{"formula": "Mg1 O1", "case": "-1% (001) biaxial strain", "experimental value": "unstrained Mg1 O1 (Fm-3m): band gap 7.8 eV", "xc": "GW (G0W0 from PBE)", "computed smallest direct gap [eV]": 7.296}
{"formula": "Ba1 O1", "sg": "P6_3/mmc, #194", "experimental value": "Ba1 O1 (NaCl type, Fm-3m): smallest direct gap 3.98 eV (single crystal, 2 K, direct gap at X point)", "xc": "HSE06@PBE", "computed smallest direct gap [eV]": 3.620}
{"formula": "Ca1 F6 Si1", "sg": "Fm-3m, #225", "xc": "HSE06@PBE", "computed smallest direct gap [eV]": 9.711}
{"formula": "Ga1 N2 Sc1", "sg": "R-3m, #166", "case": "lattice parameters set to ScInN2 values", "xc": "DFT (LDA)", "computed smallest direct gap [eV]": 2.020}
{"formula": "Al1 N2 Sc1", "sg": "P3m1, #156", "xc": "DFT-HSE06", "computed smallest direct gap [eV]": 4.612}
{"formula": "half-Heusler LiAlSi", "case": "pressure: 2.5 GPa", "xc": "DFT-HSE06", "computed smallest direct gap [eV]": 2.345}
{"formula": "α-LiAlO2", "sg": "R-3m, #166", "case": "-4.5% uniaxial deformation along [0001], cell otherwise fixed", "xc": "HSE06@PBE", "computed smallest direct gap [eV]": 8.581}
{"formula": "half-Heusler LiZnAs", "experimental value": "band gap 1.51 eV (300 K, optical absorption edge)", "xc": "HSE06@PBE", "computed smallest direct gap [eV]": 1.550}
{"formula": "beta-cristobalite SiO2", "sg": "I-42d, #122", "case": "uniaxially strained by +2% along [001]", "experimental value": "unstrained SiO2 (P42/mnm): optical gap 8.75 eV (single crystal, 290 K, optical absorption threshold)", "xc": "PBE0@PBE", "computed smallest direct gap [eV]": 8.343}
{"formula": "rock-salt CaS", "sg": "Fm-3m", "case": "+0.8% biaxial strain in the (001) plane", "experimental value": "unstrained CaS (NaCl type, Fm-3m): smallest direct gap 5.34 eV (single crystal, 2 K, direct gap at X point)", "xc": "HSE06@PBE", "computed smallest direct gap [eV]": 4.415}
{"formula": "AlH3", "sg": "R-3c", "case": "at 5 GPa", "experimental value": "AlH3 (R-3c) at ambient pressure: optical gap 3.72 eV (powder, UV-vis diffuse reflectance absorption edge)", "xc": "LDA (VWN)", "computed smallest direct gap [eV]": 2.831}
{"formula": "Fe1 P2", "sg": "Pnnm, #58", "case": "lattice parameters set to RuP2 values", "xc": "PBE0", "computed smallest direct gap [eV]": 2.313}
{"formula": "zincblende BP", "sg": "F-43m, #216", "case": "-3% (111) biaxial strain", "experimental value": "BP (F-43m): smallest direct gap 4.25 eV (film, photo- and electroreflectance)", "xc": "DFT-PBEsol", "computed smallest direct gap [eV]": 2.844}
{"formula": "Cd1 Se1 Te2 Zn2", "sg": "I-4m2, #119", "xc": "HSE06@PBE", "computed smallest direct gap [eV]": 1.673}
{"formula": "KO3Br", "sg": "R3m", "xc": "GW (G0W0 from PBE)", "computed smallest direct gap [eV]": 6.122}
{"formula": "ceria (CeO2)", "sg": "Fm-3m, #225", "case": "+2% (001) biaxial strain", "experimental value": "unstrained CeO2 (cubic fluorite, Fm-3m): smallest direct gap 3.27 eV (powder, UV-vis absorption)", "xc": "r2SCANh", "computed smallest direct gap [eV]": 3.001}
{"formula": "GaAlN2", "sg": "P3m1", "case": "-1% biaxial strain in the (11-20) plane", "xc": "HSE06@PBE", "computed smallest direct gap [eV]": 4.286}
{"formula": "2H-LiNbS2", "sg": "P6_3/mmc, #194", "xc": "DFT (LDA)", "computed smallest direct gap [eV]": 1.609}
{"formula": "Ni1 P4 Si3", "sg": "I-42m, #121", "case": "+1% (001) biaxial strain", "xc": "DFT (LDA)", "computed smallest direct gap [eV]": 0.464}
{"formula": "rock-salt CaSe", "sg": "Fm-3m", "experimental value": "smallest direct gap 4.9 eV (at an unstated temperature)", "xc": "DFT (LDA)", "computed smallest direct gap [eV]": 2.712}
{"formula": "ZnO", "sg": "F-43m", "case": "+1.5% biaxial strain in the (001) plane", "experimental value": "unstrained ZnO (zinc blende, F-43m): band gap 3.27 eV", "xc": "GW (G0W0 from PBE)", "computed smallest direct gap [eV]": 1.725}
{"formula": "delafossite AgInO2", "sg": "R-3m", "case": "+4.5% biaxial strain in the (0001) plane", "experimental value": "unstrained AgInO2 (3-layer polytype, R-3m): smallest direct gap 3.0 eV (powder, diffuse reflectance)", "xc": "vdW-DF-cx", "remark": "doubtful: the gap is so narrow that the bands may be crossed or inverted", "computed smallest direct gap [eV]": 0.835}
{"formula": "zinc-blende InP", "sg": "F-43m", "case": "at 3 GPa", "experimental value": "InP (cubic (-43m), F-43m) at ambient pressure: band gap 1.35 eV", "xc": "GW (G0W0 from PBE)", "computed smallest direct gap [eV]": 1.463}
{"formula": "zincblende AlP", "sg": "F-43m, #216", "case": "+2.25% shear deformation between [001] and [110]", "experimental value": "unstrained AlP (zincblende, F-43m): smallest direct gap 3.63 eV (at zone centre, extrapolated to 0 K)", "xc": "GW (G0W0 from PBE)", "computed smallest direct gap [eV]": 4.034}
{"formula": "C2 Ge1 Si1", "sg": "P-4m2, #115", "xc": "HSE06@PBE", "computed smallest direct gap [eV]": 2.648}
{"formula": "beta-SiC", "case": "+4.5% uniaxial deformation along [111], cell otherwise fixed", "experimental value": "unstrained SiC (cubic, F-43m): smallest direct gap 6.0 eV (300 K)", "xc": "DFT-HSE06", "computed smallest direct gap [eV]": 5.395}
{"formula": "α-KHF2", "sg": "I4/mcm", "case": "at 8 GPa", "xc": "DFT-PBEsol", "computed smallest direct gap [eV]": 7.978}
{"formula": "Ca1 Ge1 O3", "sg": "R-3c, #167", "xc": "revPBE", "computed smallest direct gap [eV]": 3.120}
{"formula": "laurite (RuS2)", "experimental value": "smallest direct gap 1.85 eV", "xc": "PBE0@PBE", "computed smallest direct gap [eV]": 2.651}
{"formula": "cubic antiperovskite Na3OCl", "case": "+1.5% (001) biaxial strain", "xc": "GW (G0W0 from PBE)", "computed smallest direct gap [eV]": 4.008}
{"formula": "BeTe", "sg": "F-43m", "case": "+0.8% biaxial strain in the (001) plane", "experimental value": "unstrained BeTe (zinc blende, F-43m): smallest direct gap 4.1 eV (300 K, optical reflection)", "xc": "LAK", "computed smallest direct gap [eV]": 4.015}
{"formula": "zincblende SiGe", "sg": "F-43m, #216", "case": "under biaxial strain of -2.4% in the (001) plane, other dimensions fixed", "xc": "GW (G0W0 from PBE)", "computed smallest direct gap [eV]": 2.946}